Calculated properties

formula; symmetry; system; functional; remark; result; measured
NiCu2; Cmcm; -; DFT-r2SCAN; -; "lattice parameter a 7.482 angstrom; lattice constant b 4.325 angstrom; c 4.101 angstrom; density 9.300 g/cc; mean distance to the closest neighbouring atom 2.470 angstrom"; -
LaLu5N6; C2/m; -; SevenNet-l3i5 (machine-learned potential); -; V/N 14.3 Å³ per atom; -
BiTe; Fm-3m; -; DFT-PBEsol; -; density of states within about 0.4 eV of the Fermi energy 0.739 states/eV per atom; -
ZnAlPSe; R3m; -; PBEsol+U; -; hole eff. mass (directional harmonic avg.) 0.309 m₀; -
ZrTi3Se12; Cm; -0.5% uniaxial strain along [100]; rev-vdW-DF2; -; calculated band gap Eg 0.00 eV; -
Zr2PdSi2; Immm; -; DFT-r2SCAN; -; "density 6.743 g/cc; mean distance to the closest neighbouring atom 2.556 angstrom; lattice parameter a 3.810 angstrom; lattice constant b 5.407 angstrom; c 8.248 angstrom; minimum distance from Pd to any other atom 2.436 angstrom"; -
Mg2Hf2SbAs; Cmcm; +1% (001) biaxial strain; DFT-PBEsol; -; V/N 21.5 Å³ per atom; -
NiAu6Al; P4/mmm; -; MACE-MPA-0 (machine-learned potential); -; enthalpy of formation -0.05 eV/atom; -
In5Ga3As5Sb3; R3m; -1.2% biaxial strain in the (0001) plane; DFT-r2SCAN; -; "lattice parameter a 4.278 angstrom; c 85.83 angstrom; density 5.577 g/cc; mean distance to the closest neighbouring atom 2.599 angstrom; minimum first-shell distance around As 2.459 angstrom; first-shell As bond distance (max.) 2.657 angstrom"; -
Al7InAs8; P-3m1; -; DFT-r2SCAN; -; density of states within about 0.4 eV of the Fermi energy 0.216 states/eV per atom; -
2H-BaNiO3; P63/mmc; +1% biaxial strain in the (0001) plane; MACE-MPA-0 (machine-learned potential); -; V/N 13.9 Å³ per atom; unstrained BaNiO3 (P63/mmc): volume = 13.20 Å³/atom (diffraction)
In3AlP2Sb2; Amm2; -; DFT-r2SCAN; -; effective mass of electrons 0.06 m₀; -
Pb2ZnS2Se; Cmc21; on the lattice of Cd2ZnS2Se; DFT-r2SCAN; -; "mean distance to the closest neighbouring atom 2.572 angstrom; Pb-site bond length averaged over the 4 nearest neighbours 2.917 angstrom"; -
UPdSb2; P4/nmm; -; MS0; not the ground state; total magnetic moment per atom 0.48 μ_B/atom; -
KMnBiCl6; P312; -; DFT-HSE06; -; calculated band gap Eg 4.58 eV; -
PtN2O2; R-3m; -; vdW-DF-cx; -; hole eff. mass (directional harmonic avg.) 3.374 m₀; -